Simulation summary

compound & symmetry & system & theory & remark & result & experiment \\
\hline
NiPd5In4 & C2/m & on the lattice of NiAu5In4 & r2SCAN+rVV10 & doubtful & DOS within ~0.2 eV of E$_{F}$ 0.425 states/eV per atom & - \\
Fe3PtNi4 & C2/m & -3% biaxial strain in the (010) plane & DFT-PBEsol & - & DOS within ~0.2 eV of E$_{F}$ 0.776 states/eV per atom; spin polarization near the Fermi level -51.53 %; maximum site-projected spin moment 2.755 Bohr magnetons; strain-induced change in total energy 18.05 meV/atom; avg. in-plane stress (+ = tension) -8.905 GPa & - \\
rhombohedral hafnium titanium chromium nitride (HfTi$_{2}$Cr$_{2}$N$_{5}$) & R3m & - & DFT (r2SCAN) & - & DOS within ~0.2 eV of E$_{F}$ 0.288 states/eV per atom; spin polarization near the Fermi level -25.87 %; maximum site-projected spin moment 2.410 Bohr magnetons & - \\
orthorhombic Mn$_{2}$Fe$_{2}$Pt$_{3}$ intermetallic & Imm2 & - & DFT-PBEsol & doubtful & DOS within ~0.2 eV of E$_{F}$ 1.006 states/eV per atom; spin polarization near the Fermi level 9.56 %; maximum site-projected spin moment 2.466 Bohr magnetons & - \\
tetragonal Ga$_{4}$SbSe$_{3}$ & I4/mmm & - & mBEEF & - & DOS within ~0.2 eV of E$_{F}$ 0.331 states/eV per atom & - \\
monoclinic Pd$_{5}$Ag intermetallic & C2/m & ε$_{biax}$ = -2% in the (001) plane & hybrid DFT (HSE06) & - & DOS within ~0.2 eV of E$_{F}$ 1.100 states/eV per atom & - \\
tetragonal niobium boride (Nb$_{3}$B$_{2}$) & P4/mbm & ε$_{biax}$ = -1.2% in the (001) plane & DFT-PBEsol & - & DOS within ~0.2 eV of E$_{F}$ 0.264 states/eV per atom; strain-induced change in total energy 6.818 meV/atom; avg. in-plane stress (+ = tension) -6.907 GPa & - \\
trigonal CoAu$_{3}$Sn$_{4}$ intermetallic & P$\bar{3}$m1 & - & hybrid DFT (HSE06) & - & DOS within ~0.2 eV of E$_{F}$ 0.328 states/eV per atom; Hill-averaged shear modulus G$_{H}$ 32.60 GPa; Young's modulus E in the Hill approximation 88.21 GPa; c$_{11}$ 135.7 GPa; c$_{12}$ 93.72 GPa; c$_{13}$ 68.63 GPa & - \\
tetragonal indium tin arsenide (InSnAs) & I4mm & - & DFT-PBEsol & - & DOS within ~0.2 eV of E$_{F}$ 0.480 states/eV per atom; mean Fermi velocity ⟨v$_{F}$⟩ 9.871 10⁵ m/s & - \\
orthorhombic Ti$_{2}$CoAl$_{3}$ intermetallic & Cmmm & - & DFT (LDA) & - & DOS within ~0.2 eV of E$_{F}$ 0.908 states/eV per atom; maximum site-projected spin moment 0.000 Bohr magnetons & - \\
Sr2Pt4AgSb3 & P-4m2 & - & DFT (r2SCAN) & doubtful & DOS within ~0.2 eV of E$_{F}$ 0.362 states/eV per atom & - \\
monoclinic titanium platinum cobalt silicide (TiPtCo$_{2}$Si$_{4}$) & Pm & - & DFT (r2SCAN) & - & DOS within ~0.2 eV of E$_{F}$ 0.506 states/eV per atom & - \\
PtZn8 & I4/mmm & on the lattice of PtAu8 & DFT (LDA) & - & DOS within ~0.2 eV of E$_{F}$ 0.358 states/eV per atom & - \\
Y3Ru4Sb & R-3m & - & DFT-PBEsol & - & DOS within ~0.2 eV of E$_{F}$ 0.514 states/eV per atom & - \\
trigonal Ni$_{2}$Ag$_{2}$In$_{5}$Bi intermetallic & P3m1 & +3% biaxial strain parallel to (0001), zero out-of-plane strain & BEEF-vdW & - & DOS within ~0.2 eV of E$_{F}$ 0.505 states/eV per atom & - \\
Mn2Fe5Co3 & P2/m & - & PBEsol+SOC & doubtful & DOS within ~0.2 eV of E$_{F}$ 1.389 states/eV per atom; maximum site-projected spin moment 1.881 Bohr magnetons; maximum absolute site-resolved orbital moment m$_{orb}$ 0.052 Bohr magnetons & - \\
AgCuAs2N4 & No. 82 & - & MS2 & - & DOS within ~0.2 eV of E$_{F}$ 0.303 states/eV per atom & - \\
AlBSb2 & R3m & +2.25% biaxial strain in the (10-10) plane & TM & - & DOS within ~0.2 eV of E$_{F}$ 0.039 states/eV per atom & - \\
ZnMn2CrO6 & R3 & +0.75% biaxial strain in the (0001) plane & SOGGA11 & doubtful: the average over energy may be far from the value at the Fermi level itself, and can even change the other way & DOS within ~0.2 eV of E$_{F}$ 0.294 states/eV per atom; spin polarization near the Fermi level 82.93 % & - \\
trigonal palladium nickel silicide (Pd$_{2}$NiSi$_{2}$) & P3m1 & - & DFT-PBEsol & - & DOS within ~0.2 eV of E$_{F}$ 0.679 states/eV per atom & - \\
trigonal strontium palladium oxide (SrPd$_{2}$O$_{6}$) & P$\bar{3}$1m & - & rSCAN & - & DOS within ~0.2 eV of E$_{F}$ 1.081 states/eV per atom & - \\
HfVS4 & C2/m & - & LAK & - & DOS within ~0.2 eV of E$_{F}$ 0.288 states/eV per atom; spin polarization near the Fermi level 95.65 %; maximum site-projected spin moment 1.205 Bohr magnetons & - \\
hexagonal zirconium niobium germanide (ZrNbGe$_{2}$) & P$\bar{6}$m2 & at 5 GPa & HSE12 & - & DOS within ~0.2 eV of E$_{F}$ 0.356 states/eV per atom; mean Fermi velocity ⟨v$_{F}$⟩ 7.423 10⁵ m/s & - \\
TeSe & F-43m & - & r2SCAN-L & - & DOS within ~0.2 eV of E$_{F}$ 0.990 states/eV per atom; mean Fermi velocity ⟨v$_{F}$⟩ 4.462 10⁵ m/s; energy difference ΔE with respect to the P1 phase 545.2 meV/atom & - \\
TiZnIn2 & P4/mmm & - & TM & - & DOS within ~0.2 eV of E$_{F}$ 0.331 states/eV per atom; mean Fermi velocity ⟨v$_{F}$⟩ 5.975 10⁵ m/s & - \\
orthorhombic CoNi$_{4}$Au$_{3}$ intermetallic & Cmmm & - & DFT-PBEsol & - & DOS within ~0.2 eV of E$_{F}$ 1.420 states/eV per atom; spin polarization near the Fermi level -76.00 %; maximum site-projected spin moment 1.879 Bohr magnetons & - \\
orthorhombic GaIn$_{2}$P$_{2}$As & Immm & at 20 GPa & TASK & - & DOS within ~0.2 eV of E$_{F}$ 0.372 states/eV per atom & - \\
rhombohedral ZrTiCN & R3m & uniaxial ε_[1$\bar{1}$00] = -2.4%, ε$_{⊥}$ = 0 & hybrid DFT (HSE06) & - & DOS within ~0.2 eV of E$_{F}$ 0.237 states/eV per atom; mean Fermi velocity ⟨v$_{F}$⟩ 8.283 10⁵ m/s & - \\
trigonal RhNi$_{4}$Al$_{5}$ intermetallic & P3m1 & at 2 GPa & DFT-PBEsol & - & DOS within ~0.2 eV of E$_{F}$ 0.583 states/eV per atom & - \\
hexagonal niobium(IV) sulfide & P$\bar{6}$m2 & at 3 GPa & r2SCAN+D3(BJ) & - & DOS within ~0.2 eV of E$_{F}$ 0.843 states/eV per atom; mean Fermi velocity ⟨v$_{F}$⟩ 2.596 10⁵ m/s & - \\
orthorhombic bismuth nickel oxide & Imma & - & SCAN & - & DOS within ~0.2 eV of E$_{F}$ 0.182 states/eV per atom; spin polarization near the Fermi level 90.62 %; maximum site-projected spin moment 1.063 Bohr magnetons & BiNiO3 (P-1): ordered moment 1.76 μB (for Ni, 5 K, neutron powder diffraction) \\
orthorhombic hafnium zirconium titanium nitride (HfZr$_{2}$TiN$_{2}$) & Amm2 & - & WC & - & DOS within ~0.2 eV of E$_{F}$ 0.504 states/eV per atom & - \\